Calculated properties

chalcopyrite MgGeAs2 was studied in r²SCAN, where its calculated band gap equals 1.2 eV.

Within PET-MAD-S 1.6+D3(BJ) (machine-learned potential), a 2D slab of Sb2Se2Te (bilayer, parallel stacking, Se over Se) is found to have a binding energy of the two layers of 0.359 J/m².

Within EAM (force field), CoPdPtNi2 (space group #6) (1/1 superlattice) is found to have a shear modulus (Hill average) of 57.19 GPa, a Young's modulus (Hill average) of 155.9 GPa, a Poisson's ratio (Hill average) of 0.363, a longitudinal speed of sound in a polycrystal of 4.589 km/s, a transverse speed of sound in a polycrystal of 2.126 km/s and an elastic Debye temperature of 306.9 K.

Within optB88-vdW, Cd2MnNiO4 (space group #156) (2/2 superlattice) (remark: not the ground state; doubtful: it includes the strain energy of another functional's geometry) is found to have an energy of formation of -1.2 eV per atom.

Within GGA-PBEsol, PdRuCo8 (space group #10) (1/1 superlattice) is found to have a net moment of 1.4 μB per atom.

Within GGA-PBE, BiScO3 (space group #161) is found to have an energy of formation of -2.3 eV per atom.

Sn4SSe2Te (space group Pm) was studied in PBE0, where its calculated band gap equals 1.6 eV.

Within GGA-PBE, ordered Sn0.5Si0.5O2 (space group #31) is found to have a mean electron mass of 0.30 electron masses.

Within LDA, wurtzite AlAs is found to have a hole mass (harmonic mean over directions) of 0.270 m_e.

PbZrO3 (space group #99) was studied in WC, where its mean electron mass equals 0.32 electron masses.

A 2D slab of Cd2AsI (180°-twisted bilayer with I in the hollow position) was studied in LDA, where its calculated band gap equals 0.0 eV.

Within GGA-PBEsol, AgAuNi2Pd2Sn2 (space group #156) (2/2 superlattice) is found to have a density of 10.18 g/cm³, a mean distance to the nearest neighbour of 2.505 Å, a lattice constant a of 3.990 Å, a lattice constant c of 20.64 Å, a mean distance from Au to its 8 nearest neighbours of 2.742 Å and a mean distance from Ag to its 8 nearest neighbours of 2.774 Å.

ordered Cd0.25Mg0.75Se0.5S0.5 (space group #8) (1/1 superlattice) was studied in PET-MAD-S 1.6+D3(BJ) (machine-learned potential), where its shear modulus (Hill average) equals 18.21 GPa, its Young's modulus (Hill average) equals 49.17 GPa, its highest zone-centre vibration of the computed cell equals 348.7 cm⁻¹, its Poisson's ratio (Hill average) equals 0.350, its longitudinal speed of sound in a polycrystal equals 4.803 km/s and its transverse speed of sound in a polycrystal equals 2.306 km/s.

MoSeS (space group Pm) (1 + 1 superlattice) was studied in vdW-DF-cx, where its calculated band gap equals 0.7 eV. In the lab, MoSeS (P3m1) shows a band gap of 1.96 eV (film, 1 layer, 13 K, scanning tunnelling spectroscopy).

BaSrZrSnO6 (space group #25) (2/2 superlattice) was studied in TPSS (remark: doubtful), where its mean electron mass equals 0.41 electron masses.

AgAuYTlO4 (space group #156) (1/1 superlattice) was studied in r²SCAN (remark: doubtful), where its density of states within about 0.4 eV of the Fermi level equals 0.085 states/eV per atom.

BaPbHfSnO6 (space group #99) (1/1 superlattice) was studied in GGA-PBEsol, where its mean electron mass equals 0.42 electron masses.

Within GGA-PBEsol, Sc2TaVAl2As2 (space group #6) (1/1 superlattice) is found to have a volume of 17 Å³ per atom.

A sheet of MoTe2 was studied in rev-vdW-DF2, where its calculated smallest direct gap equals 1.129 eV.

ordered K0.5Na0.5LiTe (space group #49) (2/2 superlattice) was studied in GGA-PBEsol, where its energy of formation equals -1.0 eV per atom.

Within MACE-MPA-0 (machine-learned potential), ordered Zr0.5Ti0.5N (space group #129) (4/4 superlattice) is found to have a volume of 11 Å³ per atom.

Within LDA, Co2FeSi (space group Fm-3m) is found to have a largest spin moment on one atom of 2.618 μB. As measured, Co2FeSi (Fm-3m) has an ordered moment of 2.6 μB (L2_1 full Heusler, for Fe, 300 K, XMCD at L2).

Within MACE-MPA-0 (machine-learned potential), LuYO3 (space group P3m1) is found to have a shear modulus (Hill average) of 49.02 GPa, a Young's modulus (Hill average) of 133.1 GPa, an elastic constant C11 of 263.8 GPa, an elastic constant C12 of 148.3 GPa, an elastic constant C13 of 104.1 GPa and an elastic constant C33 of 191.8 GPa.

Within GGA-PBEsol, GaInO3 (space group #8) is found to have a volume of 12 Å³ per atom. Measurements on GaInO3 (P63/mmc) find a volume of 11.42 Å³/atom (diffraction).